First-principles data

Pb₄STe₃ [#123] (uniaxial strain ε = -1% along [001]) was studied in HSE06 hybrid DFT, where its lattice constant a equals 4.527 Å, its lattice constant c equals 12.65 Å, its density equals 7.963 g/cm³, its mean distance to the nearest neighbour equals 3.094 Å, its shortest distance from Te to its first shell of neighbours equals 3.143 Å and its longest distance from Te to its first shell of neighbours equals 3.347 Å.
Within r2SCAN meta-GGA, In₄AlN₄Sb [#160] (-2% (0001) biaxial strain) is found to have a lattice constant a of 3.312 Å, a lattice constant c of 54.21 Å, a density of 6.422 g/cm³, a mean distance to the nearest neighbour of 2.132 Å, a shortest distance from Al to its first shell of neighbours of 1.855 Å and a longest distance from Al to its first shell of neighbours of 1.988 Å.
Within GGA-PBE, DyTiFe₁₁C [#44] is found to have a lattice constant a of 4.823 Å, a lattice constant b of 8.534 Å and a lattice constant c of 8.474 Å.
Within r2SCAN meta-GGA, Ni₃Cu₂Ga [#65] is found to have a lattice constant a of 3.684 Å, a lattice constant b of 10.93 Å, a lattice constant c of 3.338 Å, a density of 9.219 g/cm³ and a mean distance to the nearest neighbour of 2.460 Å.
1T-Nb2CS2 [P-3m1] (at 1.5 GPa) was studied in r²SCAN+D3(BJ), where its lattice constant a equals 3.261 Å, its lattice constant c equals 8.449 Å, its density equals 5.589 g/cm³, its mean distance to the nearest neighbour equals 2.329 Å, its shortest distance from C to its first shell of neighbours equals 2.227 Å and its longest distance from C to its first shell of neighbours equals 2.227 Å. In the lab, Nb2CS2 (P-3m1) at ambient pressure shows a = 3.269, c = 8.547 Å (diffraction).
Within r²SCAN+rVV10, Ge2MnTe4 [R-3m] is found to have a lattice constant a of 3.997 Å, a lattice constant c of 41.35 Å, a density of 6.189 g/cm³ and a mean distance to the nearest neighbour of 2.761 Å.
Within r²SCAN+rVV10, C₁₆Co₃CrNO₁₄ [#11] (pressurized to 4 GPa) is found to have a lattice constant a of 8.145 Å, a lattice constant b of 9.821 Å, a lattice constant c of 10.91 Å, a density of 2.507 g/cm³, a mean distance to the nearest neighbour of 1.221 Å and a shortest distance from Co to its first shell of neighbours of 1.739 Å.
Within HSE06 hybrid DFT, ST12 elemental silicon is found to have a lattice constant a of 5.642 Å, a lattice constant c of 6.785 Å, a density of 2.591 g/cm³, a mean distance to the nearest neighbour of 2.358 Å and a shortest distance from Si to another atom of 2.358 Å. When Si (P43212) is measured, a = 5.67, c = 6.79 Å (nanostructure, selected-area electron diffraction). When Si (cubic, Fd-3m) is measured, the density is 2.33 g/cm³ (298 K).
Fe4Pd4Ni [I4/mmm] was studied in GGA-PBEsol, where its lattice constant a equals 8.028 Å, its lattice constant c equals 3.610 Å, its density equals 10.10 g/cm³ and its mean distance to the nearest neighbour equals 2.587 Å.
orthorhombic plumbous oxide (uniaxial strain ε = +1.6% along [001]) was studied in HSE06+D3, where its lattice constant a equals 6.029 Å, its lattice constant b equals 5.600 Å, its lattice constant c equals 4.778 Å, its density equals 9.192 g/cm³, its mean distance to the nearest neighbour equals 2.216 Å and its shortest distance from Pb to its first shell of neighbours equals 2.216 Å. Experimentally, PbO (orthorhombic beta, Pbcm) has a = 5.893, b = 5.49, c = 4.753 Å (powder, 295 K, Pbcm setting, neutron diffraction, on the paper's own axes). Experimentally, unstrained PbO (β, Pbcm) has a density of 9.45 g/cm³.
Cd2Hg2S3Se [Pm] (-2.25% biaxial strain in the (010) plane) was studied in HSE06 hybrid DFT, where its lattice constant a equals 5.841 Å, its lattice constant b equals 4.321 Å, its lattice constant c equals 8.252 Å, its density equals 6.387 g/cm³, its mean distance to the nearest neighbour equals 2.552 Å and its shortest distance from Cd to its first shell of neighbours equals 2.531 Å.
Pd₂AgCu₂In [#187] was studied in r2SCAN meta-GGA, where its lattice constant a equals 4.373 Å, its lattice constant c equals 5.511 Å, its density equals 10.24 g/cm³, its mean distance to the nearest neighbour equals 2.601 Å, its shortest distance from In to its first shell of neighbours equals 2.525 Å and its longest distance from In to its first shell of neighbours equals 2.875 Å.